Calculations on Sc3YIn2Ga3P9 (space group P31m) with DFT-PBEsol yield a volume per atom of 18.7 Å^3/atom.
With MACE-MPA-0 (machine-learned potential), we obtain for YSi₂TaO₈ (space group I4̄) a volume per atom of 10.3 Å^3/atom.
Calculations on LiCaInF₆ (space group P3̄1c) with MACE-MPA-0 (machine-learned potential) yield a volume per atom of 14.0 Å^3/atom.
Calculations on Si₃GeSn₂ (space group I4̄m2) (external pressure of 1 GPa) with DFT-PBEsol yield a volume per atom of 24.6 Å^3/atom.
Calculations on Ni₃Cu₅ (space group P2/m) with revPBE yield a volume per atom of 11.7 Å^3/atom.
With DFT-PBEsol, we obtain for ZrWAlC (space group P3̄m1) (ordered, space group P3m1, 0% unlike pairs) a volume per atom of 14.9 Å^3/atom.
With DFT-PBE, we obtain for TaNb₂C₃ (space group P3̄m1) a volume per atom of 11.2 Å^3/atom.
Calculations on V₂NbTa₂C₅ (space group Immm) (uniaxial [010] strain of +2.4%) with MACE-MPA-0 (machine-learned potential) yield a volume per atom of 10.6 Å^3/atom.
Calculations on alpha-cesium lead iodide with LAK yield a volume per atom of 52.8 Å^3/atom. When CsPbI3 (Pnma) is measured, the volume is 44.51 Å³/atom (295 K, diffraction).
Calculations on ordered W₀.₂₅Mo₀.₇₅Te₂ (space group Pmm2) with rev-vdW-DF2 yield a volume per atom of 25.4 Å^3/atom.
Calculations on CoNi₂Si₆ (space group Immm) (+0.75% biaxial strain parallel to (001)) with SevenNet-0 (machine-learned potential) yield a volume per atom of 13.3 Å^3/atom.
Calculations on ordered Ge₀.₈Si₀.₂ (space group Imma) (-2.25% biaxial strain parallel to (010)) with Tersoff (force field) yield a volume per atom of 21.3 Å^3/atom.
Calculations on ordered Ta₀.₅Nb₀.₅C (space group Pmm2) with PET-OMAD-S (machine-learned potential) yield a volume per atom of 11.3 Å^3/atom.
With DFT-PBEsol, we obtain for Hf2CoNi3Si4 (space group C222) (-1% uniaxial strain along [100]) a volume per atom of 13.1 Å^3/atom.
With PET-OMat-S (machine-learned potential), we obtain for HfZr3Ti2N6 (space group Cm) (+1% biaxial strain in the (001) plane) a volume per atom of 11.4 Å^3/atom.
With DFT-PBE, we obtain for Zn₃SO₂ (space group Cmc2₁) (+1.5% biaxial strain parallel to (001)) a volume per atom of 14.8 Å^3/atom.